First-principles data

formula & space group & case & functional & remark & result & expt. \\
\hline
rock-salt TiC & - & - & PBEsol & - & volume per atom 9.9 Å³/atom & volume 10.13 Å³/atom (diffraction) \\
BiLuO3 & P3m1 & - & r2SCAN & - & hole effective mass (harmonic mean over directions) 0.554 m_0 & - \\
TiO2 & P4_2/nmc & - & r2SCAN & - & volume per atom 9.8 Å³/atom & TiO2 (P42/mnm): volume 10.41 Å³/atom (diffraction) \\
Zr3O & P6322 & - & PBE & - & electronic density of states near the Fermi level (within about 0.2 eV) 0.696 states/eV per atom & - \\
WAsBi & Pmn2_1 & - & PW91 & - & ΔE_f 0.41 eV per atom & - \\
wurtzite ZnS & P6_3mc & under biaxial strain of -3.6% in the (11-20) plane & PBE & - & strain-induced change in total energy 21.41 meV per atom; mean in-plane stress σ_∥ (positive = tensile) -4.536 GPa & - \\
ordered Cd0.25Zn0.75S & P3m1 & - & HSE06@PBE & - & computed direct band gap 2.510 eV & Cd0.25Zn0.75S (alloy, P63mc): band gap 3.2 eV (film, optical absorption) \\
CSi5 & Imm2 & - & PBE & - & ΔE_f 0.13 eV per atom & - \\
ZrS2 & - & freestanding sheet, ε_xx = +4%, other strain components zero, x ∥ shortest lattice vector & PET-MAD-S 1.6+D3(BJ) (machine-learned potential) & - & strain-induced change in total energy 14.32 meV per atom; uniaxial stress (tension positive) 2.859 N/m & - \\
TaZrC & P3m1 & - & MACE-MPA-0 (machine-learned potential) & without LO-TO splitting & top zone-centre optical mode 437 1/cm & - \\
In2GaP2As & P3m1 & - & GFN1-xTB (tight binding) & - & elastic stiffness constant C44 16.18 GPa; Poisson's ratio (Voigt–Reuss–Hill average) 0.343; hardness (Vickers, empirical estimate) 3.399 GPa; polycrystalline P-wave velocity 4.439 km/s; transverse acoustic velocity v_T in polycrystalline form 2.169 km/s; θ_D^el 247.3 K & - \\
Ti2VPt & Fm-3m & - & PBEsol & - & volume per atom 14.6 Å³/atom & - \\